trigonal GeSi₂C₂Sn [P3m1], neutral silicon-on-tin antisite defect (Si(Sn)), 24-atom cell, from the pure elements by PET-OMAD-S (machine-learned potential) => E_form -1.09 eV
monoclinic disilver carbonate, (0 0 1)-oriented surface, 14.8 Å film by HSE06@PBE => theoretical lowest direct bandgap 2.233 eV
aluminum(III) oxide (Al₂O₃), (100)-cut slab, about 12 Å thick, with Ga for the outermost Al by HSE06@PBE => theoretical band gap Eg 5.29 eV
CaLi2 [I4/mmm] by GGA-PBEsol => formation enthalpy 0.01 eV per atom [observed: CaLi2 (P63/mmc): formation enthalpy = -8.701 kJ/mol (solution calorimetry in liquid Sn)]
monoclinic Pb₅Se₃Te₂ [C2/m], (1 0 0)-oriented surface, 12.9 Å film by HSE => E_vac − E_CBM 3.93 eV
tetragonal Fe₃CoPtNi [P4mm], substitutional aluminum on the iron site (Al(Fe)) (next to 4 Co, 4 Fe and 4 Pt), 16.7% Al by LDA => near-Fermi-level density of states (DOS, window half-width ≈ 0.4 eV) 0.959 states/eV per atom, spin polarization near EF -55.46 %, total spin moment ms of the cell 18.04 μB, highest spin moment of any atom 2.746 μB
Ti [P6/mmm] by EAM (force field) => V/N 17.5 Å^3/atom [observed: Ti (P63/mmc): volume = 17.64 Å³/atom (diffraction)]
CdZnAl4O8 [F-43m], neutral O vacancy (next to 3 Al and 1 Zn), 28-atom cell by r²SCAN => average nearest-neighbor outward relaxation at the defect site -0.062 Å, largest host-atom relaxation distance 0.444 Å
monoclinic Al₂Ga₄P₃As₃ [Cm] by GGA-PBE => Vickers hardness HV from an empirical formula 6.628 GPa, polycrystalline longitudinal sound velocity 5.637 km s⁻¹, shear sound speed (polycrystalline) 3.291 km s⁻¹, Debye temperature from elastic wave velocities 386.6 K
orthorhombic SnSiO₄ [Cmmm], (0 1 0)-oriented surface, 9.7 Å film by GGA-PBEsol => E_surf 1.35 J/m2
cubic NbW₃ [Fm3̄m] by PET-MAD-S 1.6 (machine-learned potential) => bulk elastic modulus 202 GPa
Fe2CoO3 [I4/mmm], (001) surface, 6.3 Å film by GGA-PBE => magnetic moment 1.83 μB per atom
TlAs [F-43m], (110) surface, 13.5 Å film by GGA-PBEsol => work function 4.65 eV
orthorhombic Ag₂PbSiS₄ [Aem2] by MACE-MPA-0 (machine-learned potential) => maximum zone-centre vibrational frequency of the computational cell 522.5 cm⁻¹
monoclinic HfWN₂O₂ [Pc] by GGA-PBEsol (remark: doubtful) => CBM effective mass 0.94 m_e
tetragonal Li₂Fe₂PAs [P4mm] by PET-OMat-S (machine-learned potential) => formation enthalpy -0.54 eV per atom
4H-carborundum, substitutional phosphorus on the carbon site (P(C)) (site 1 of 2), 1 in 16 by GGA-PBE (remark: doubtful) => substitution energy E_sub 2.75 eV
monoclinic ZrTi₂SnS₈ [Pm] by PBE+D3(BJ) => near-Fermi-level density of states (DOS, window half-width ≈ 0.4 eV) 0.149 states/eV per atom
tetragonal TiRuO₄ [P4̄2₁m], neutral oxygen vacancy (V(O)) (next to 2 Ru and 1 Ti), 24-atom cell, from the pure elements by r²SCAN => E_form 3.92 eV
monoclinic MgPb [C2/m] by GGA-PBE => V/N 26.7 Å^3/atom
orthorhombic germanium(II) telluride (GeTe) [Ibam], 2D form, 2 layers by rev-vdW-DF2 (remark: doubtful: the gap is so narrow that the bands may be crossed or inverted) => theoretical lowest direct bandgap 0.274 eV
orthorhombic SrCu₂Sb₂ [Cmme] by vdW-DF-C09 => near-Fermi-level density of states (DOS, window half-width ≈ 0.4 eV) 0.277 states/eV per atom
Ge2PBr, Se substituting for Br in a sheet, 1 in 8 by GGA-PBE (remark: doubtful) => work function 5.50 eV
rhombohedral Cd₂I₃Cl [R3̄m], 2D form, 3 layers by r2SCAN+D3(BJ) => E_vac − E_VBM 6.63 eV
rock-salt lead monoselenide [Fm3̄m], (1 1 0)-oriented surface, 4.4 Å film by GGA-PBEsol => theoretical lowest direct bandgap 1.722 eV [observed: bulk PbSe (rocksalt, Fm-3m): smallest direct gap = 0.29 eV (300 K, direct)]
tetragonal MnFeNi₂ [P4/mmm] by LDA => theoretical band gap Eg 0.00 eV
InAlSe₂, 2D form by GGA-PBEsol (remark: doubtful) => E_vac − E_VBM 5.96 eV
rhombohedral cadmium dichloride (CdCl₂) [R3̄m] by SCAN (remark: doubtful) => hole eff. mass (directional harmonic avg.) 1.297 m_e
D022 TaPd₃, (1 0 0)-oriented surface, 5.9 Å film by r2SCAN+rVV10 => near-Fermi-level density of states (DOS, window half-width ≈ 0.2 eV) 0.741 states/eV per atom
ZrO2 [Pca21], (100) surface, 5.3 Å film by GGA-PBE => E_vac − E_CBM 3.42 eV [observed: ZrO2 (phase not stated): electron affinity = 2.5 eV]
NbWS3Se [P3m1], As substituting for Se, 25% As by optB88-vdW (remark: doubtful) => near-Fermi-level density of states (DOS, window half-width ≈ 0.4 eV) 0.525 states/eV per atom
orthorhombic LiB₂C₄ [Cmmm], substitutional chlorine on the boron site (Cl(B)), 1 in 8 by GGA-PBE => ⟨dNN⟩ (dopant site, 3-fold coordination) 2.115 Å, relative change in volume per atom 9.992 %